[HSE06+SOC] Cs₂PdC₂ (P3̄m1), n-type carriers: thermopower at 600 K for a doping level of 1e+18 cm⁻³ = -677 μV/K, thermopower at 600 K for a doping level of 1e+19 cm⁻³ = -480 μV/K, thermopower at 600 K for a doping level of 1e+20 cm⁻³ = -287 μV/K, thermopower at 600 K for a doping level of 1e+21 cm⁻³ = -115 μV/K
[r2SCAN] Pr2Zn6Ge3 (P-62m): average vibrational frequency of the praseodymium atoms = 110 1/cm, average vibrational frequency of the zinc atoms = 131 1/cm, average vibrational frequency of the germanium atoms = 168 1/cm
[HSE06+SOC] Sr₂YTaO₆ (P2₁/c), n-type carriers: highest power factor normalised by the relaxation time at 300 K = 16 ×10¹⁰ W/(m K² s), highest power factor normalised by the relaxation time at 600 K = 43 ×10¹⁰ W/(m K² s), highest power factor normalised by the relaxation time at 900 K = 67 ×10¹⁰ W/(m K² s)
[r2SCAN] TiFeRuGe (F4̄3m): ε∞ = 29.2, ionic permittivity = 25.8, index of refraction (n) = 5.40, birefringence δ = 0.000, below-gap reflectance = 0.473, clamped-ion polarisability = 11.1 Å³ per formula unit
[r2SCAN] 8H-SiC: ε∞ = 6.59, ionic permittivity = 3.31, index of refraction (n) = 2.57, birefringence δ = 0.031, below-gap reflectance = 0.193, clamped-ion polarisability = 3.21 Å³ per formula unit; vs experimental value: SiC (8-layer polytype, P63mc): size of the birefringence 0.0377 (doped, at 584 nm, interference fringes in a prism); SiC (phase not stated): electronic permittivity 6.7 (approximate); SiC (β (cubic)): refractive index 2.63 (at 671 nm, approximate)
[r²SCAN+SOC] NdZnPO (R-3m): ratio of electrical conductivity to relaxation time at 900 K without doping = 0.0017 ×10¹⁸ per Ω m s
[r²SCAN+SOC] ordered Hg₀.₁₂₅Cd₀.₈₇₅Te (F4̄3m), positive charge carriers (holes) (remark: The undoped crystal's own electrons and holes change the coefficient by 10 μV/K or more up to 10¹⁸ per cm³ at 900 K, and the second set's often at heavier doping and lower temperature too. Those values hang on the gap, and on giving electrons and holes the same relaxation time. r2SCAN usually makes a gap too narrow. HSE06 gives these bands a gap of 1.00 eV): highest power factor normalised by the relaxation time at 300 K = 5.5 ×10¹⁰ W/(m K² s), highest power factor normalised by the relaxation time at 600 K = 16 ×10¹⁰ W/(m K² s), highest power factor normalised by the relaxation time at 900 K = 28 ×10¹⁰ W/(m K² s)
[r2SCAN] CaNiGa₂ (Cmcm): plasma energy ħω_p = 5.0 eV, Fermi-surface rms of the electron group velocity = 0.63 ×10⁶ m/s, spin-summed density of states at the Fermi energy = 0.44 per eV per atom, EPC constant λ = 0.39, electron-phonon coupling parameter for transport = 0.39, phonon energy at 50% of the integrated transport EPC strength λtr = 15 meV